{"compound": "B1 scandium nitride (110) surface", "system": "slab thickness = 9.6 Å", "method": "PBE", "electron affinity (EA) [eV]": 2.92}
{"compound": "Pb5SnO6", "space_group": "Pm", "system": "atomically thin sheet, number of layers: 1", "method": "r2SCAN+rVV10", "remark": "doubtful", "electron affinity (EA) [eV]": 1.67}
{"compound": "α-mercurous molybdate", "space_group": "C2/c", "system": "atomically thin sheet, number of layers: 1", "method": "rev-vdW-DF2", "electron affinity (EA) [eV]": 4.97}
{"compound": "TiSiO4 (titanium orthosilicate)", "space_group": "Cmmm", "system": "(100)-oriented surface, slab thickness = 9.4 Å", "method": "PBEsol", "electron affinity (EA) [eV]": 6.81}
{"compound": "PtSe2", "system": "sheet", "method": "PBE", "electron affinity (EA) [eV]": 4.35}
{"compound": "SbAsO4", "space_group": "P2_1/m", "system": "atomically thin sheet, number of layers: 1", "method": "PBEsol+D3(BJ)", "electron affinity (EA) [eV]": 2.70}
{"compound": "InTe (indium monotelluride)", "space_group": "R3m", "system": "atomically thin sheet, 2-layer", "method": "r2SCAN+rVV10", "electron affinity (EA) [eV]": 4.00}
{"compound": "cubic cesium zirconium iodide (111) surface", "system": "slab thickness = 13.3 Å", "method": "SCAN", "electron affinity (EA) [eV]": 3.67}
{"compound": "GaAlO3 (11-20) surface", "space_group": "R3c", "system": "slab thickness = 4.9 Å", "method": "HSE06@PBE", "electron affinity (EA) [eV]": 4.43}
{"compound": "MgZrO3 (magnesium zirconate)", "space_group": "R3c", "system": "(11-20)-oriented surface, slab thickness = 5.3 Å", "method": "PBEsol", "electron affinity (EA) [eV]": 1.85}
{"compound": "monoclinic ZrO2", "space_group": "P21/c", "system": "(001) surface, 5.2 Å film", "method": "HSE06@PBE", "electron affinity (EA) [eV]": 2.44, "observed": "ZrO2 (phase not stated): electron affinity 2.4 eV"}
{"compound": "monoclinic indium monoselenide", "system": "atomically thin sheet, 2-layer", "method": "LDA", "electron affinity (EA) [eV]": 4.14, "observed": "InSe (layered, R3m): electron affinity 4.45 eV (few layers)"}
{"compound": "ordered Mg0.5Zn0.5O (11-20) surface", "space_group": "P3m1", "system": "slab thickness = 8.2 Å", "method": "PBE", "electron affinity (EA) [eV]": 3.37}
{"compound": "Mg2CdZnO4 (010) surface", "space_group": "Cm", "system": "slab thickness = 6.7 Å", "method": "r2SCAN", "electron affinity (EA) [eV]": 3.76}
{"compound": "Ga4PAs2Sb (010) surface", "space_group": "Cm", "system": "slab thickness = 10.3 Å", "method": "PBE", "electron affinity (EA) [eV]": 4.10}
{"compound": "ordered PbS0.5Se0.5 (11-20) surface", "space_group": "R-3m", "system": "slab thickness = 8.6 Å", "method": "PBE", "electron affinity (EA) [eV]": 3.43}
{"compound": "BN", "space_group": "P-6m2", "system": "sheet, 3 layers", "method": "PBE0@PBE", "electron affinity (EA) [eV]": 0.52, "observed": "BN (cubic, F-43m): electron affinity -0.3 eV"}
{"compound": "calcium carbide-II (010) surface", "space_group": "C2/c", "system": "slab thickness = 4.1 Å", "method": "PBE", "electron affinity (EA) [eV]": 2.51}
{"compound": "zinc-blende gallium nitride (110) surface", "system": "slab thickness = 11.1 Å", "method": "r2SCAN", "electron affinity (EA) [eV]": 3.99, "observed": "GaN (P63mc): electron affinity 4.1 eV"}
{"compound": "ordered Ge0.5Si0.5O2 (100) surface", "space_group": "Cmmm", "system": "slab thickness = 6.1 Å", "method": "PBE", "electron affinity (EA) [eV]": 5.07}
{"compound": "LiSbSe2", "system": "sheet", "method": "PBE", "electron affinity (EA) [eV]": 4.33}
{"compound": "Ge5Si (11-20) surface", "space_group": "P3m1", "system": "hydrogen-terminated film, 6.0 Å thick", "method": "HSE06", "electron affinity (EA) [eV]": 3.13}
{"compound": "brookite TiO2", "space_group": "Pbca", "system": "(010) surface, 13.9 Å film", "method": "HSEsol", "electron affinity (EA) [eV]": 5.21, "observed": "TiO2 (phase not stated): electron affinity 4.1 eV"}
{"compound": "PtTe2 (platinum ditelluride)", "system": "atomically thin sheet", "method": "PBEsol", "electron affinity (EA) [eV]": 4.10}